How well do first-principles methods describe IrTe2 (P-3m1)?

Lattice constant c. Calculations give 5.565 Å with rVV10, 5.432 Å with rev-vdW-DF2, 5.509 Å with PBE, 5.409 Å with r2SCAN+D3(BJ), 5.29 Å with PBE+D3(BJ) and 5.326 Å with PBEsol. Measurements give 5.393 Å (CdI2 type), 5.405 Å (powder), 5.406 Å (single crystal, 300 K, single-crystal X-ray diffraction) and 5.399 Å (300 K, synchrotron powder diffraction).

Plasma energy. Calculations give 5.282 eV with PBE+D3(BJ), 5.02 eV with r2SCAN+rVV10, 5.03 eV with r2SCAN, from the optical spectrum, 4.747 eV with PBE, 5.173 eV with PBEsol, 4.69 eV with PBE, from the Fermi surface, 5.02 eV with r2SCAN+rVV10, from the optical spectrum, 4.99 eV with rev-vdW-DF2, 5.02 eV with r2SCAN+rVV10, from the Fermi surface, 5.06 eV with r2SCAN, from the Fermi surface, 4.76 eV with r²SCAN, 4.99 eV with r2SCAN+D4, from the Fermi surface and 4.6 eV with PBEsol + spin-orbit coupling. In the lab it is 4.84 eV (roughly, in the basal plane, at 300 K, by optical reflectance, on a single crystal).

Lattice constant a. Calculations give 3.962 Å with rev-vdW-DF2, 3.939 Å with PBE+D3(BJ), 3.938 Å with r2SCAN+D3(BJ), 3.937 Å with PBEsol, 4.016 Å with rVV10 and 3.975 Å with PBE. In the lab it is 3.93 Å (CdI2 type).

Density. Calculations give 9.88 g/cm³ with r²SCAN, 10.32 g/cm³ with vdW-DF-cx, 10.13 g/cm³ with vdW-DF3-opt2, 9.845 g/cm³ with PBE, 10.39 g/cm³ with PBEsol, 10.08 g/cm³ with rev-vdW-DF2, 9.547 g/cm³ with rVV10, 10.14 g/cm³ with r2SCAN+D4, 10.1 g/cm³ with optB86b-vdW, 9.8 g/cm³ with optB88-vdW, 10.23 g/cm³ with r2SCAN+D3(BJ), 10.17 g/cm³ with r2SCAN+rVV10 and 10.46 g/cm³ with PBE+D3(BJ). Experiment gives 10.3 g/cm³ (X-ray density).

Bulk modulus. Calculations give 52 GPa with r²SCAN, 61 GPa with r2SCAN+D4, 63 GPa with r2SCAN+rVV10 and 67 GPa with PBEsol. In the lab it is 126 GPa and 132 GPa.